compound	space group	case	theory	remark	mean atomic volume [Å³/atom]	measured
ordered W₀.₂₅Mo₀.₇₅S₂	P6̄m2	(0001) in-plane biaxial strain of +2%	PBE+D3(BJ)	-	17.9	-
In₅Cl₉	R3̄c	at 1.5 gigapascals	PET-OMat-S (machine-learned potential)	-	27.2	In5Cl9 (R-3c) at ambient pressure: volume 28.01 Å³/atom (diffraction)
SbNbTe₄	P6̄m2	+2.4% [11̄00] uniaxial strain	DFT-LDA	-	27.4	-
low cristobalite (silica)	-	(001) in-plane biaxial strain of +0.75%	rigid-ion Morse (force field)	-	13.5	unstrained SiO2 (P41212): volume 14.36 Å³/atom (301 K, diffraction)
L11 CuPt	-	-	r2SCAN meta-GGA	-	13.7	-
Zr₂SnSiO₈	Cmm2	-	rigid-ion Morse (force field)	-	11.4	-
cadmium	P6/mmm	-	PET-OMat-S (machine-learned potential)	doubtful: it relaxed to a cell whose proportions differ from the given one's by over 8%	24.4	Cd (P63/mmc): volume 21.59 Å³/atom (diffraction)
Ti₆ZrN₇	C2/m	(001) in-plane biaxial strain of -1.5%	DFT (PBEsol)	-	9.5	-
ordered In₀.₅Al₀.₅P	P4̄m2	-	PET-OMat-S (machine-learned potential)	-	23.4	-
MoW₂Si₆	C222	-0.5% [001] uniaxial strain	DFT (PBEsol)	-	13.3	-
chalcopyrite silver gallium selenide	-	-	DFT-LDA	-	23.9	volume 24.42 Å³/atom (diffraction)
defect chalcopyrite mercury gallium selenide	I4̄	(001) in-plane biaxial strain of -1%	r2SCAN meta-GGA	-	25.9	-